First-principles data

compound & space group & method & ΔE$_{f}$ [eV per atom] & experiment \\
\hline
Rb$_{3}$Zn$_{4}$As$_{4}$I & P4/mmm & r2SCAN & -0.63 & - \\
TiTa$_{2}$O$_{3}$ & P4/mmm & r2SCAN+U & -2.37 & - \\
YBiTe & I4/mmm & r2SCAN+rVV10 & -1.19 & - \\
Sr3Hg3Sb4 & I-43d & r2SCAN & -0.71 & - \\
Ag$_{2}$AuGe$_{2}$Si$_{3}$P$_{6}$ & Cm & r2SCAN & -0.03 & - \\
cadmium titanate (CdTiO$_{3}$) & R3c & r2SCAN & -2.52 & CdTiO3 (hexagonal, R-3): formation enthalpy -1186.6 kJ/mol (298 K) \\
Ag$_{4}$Au$_{4}$Cd & I4/mmm & r2SCAN & -0.10 & - \\
Li$_{2}$NiSnO$_{4}$ & P2/m & r2SCAN & -1.82 & - \\
DyCu2Si2 & P-3m1 & r2SCAN & -0.28 & - \\
YSn2 & Cmcm & vdW-DF-cx & -0.69 & formation enthalpy -194.5 kJ/mol (direct isoperibol calorimetry) \\
CsTi$_{6}$Ge$_{6}$Te$_{6}$ & Fmmm & r2SCAN & -0.70 & - \\
palladium hydride (PdH) & R3m & r2SCAN & -0.07 & - \\